Crystal & Symmetry & System & observed & Theory & Volume per atom [Å³ per atom] \\
\hline
Ti3W(PO4)6 & R3 & - & - & r2SCAN & 13.5 \\
LaCoSb2 & P4/nmm & - & - & r2SCAN & 24.8 \\
Ba4BiAsO & I4mm & - & - & r2SCAN+rVV10 & 35.1 \\
Sr8ZrTi7O24 & I4mm & - & - & r2SCAN & 12.3 \\
Y4CO3 & P2/c & - & - & r2SCAN & 14.5 \\
Ti3Al5 & P4/mmm & no spin & - & r2SCAN & 16.1 \\
AgTe5 & Cmcm & - & - & optB86b-vdW & 29.6 \\
BaNdCo2O5 & Pmmm & - & volume = 13.04 Å³/atom (diffraction) & r2SCAN & 13.1 \\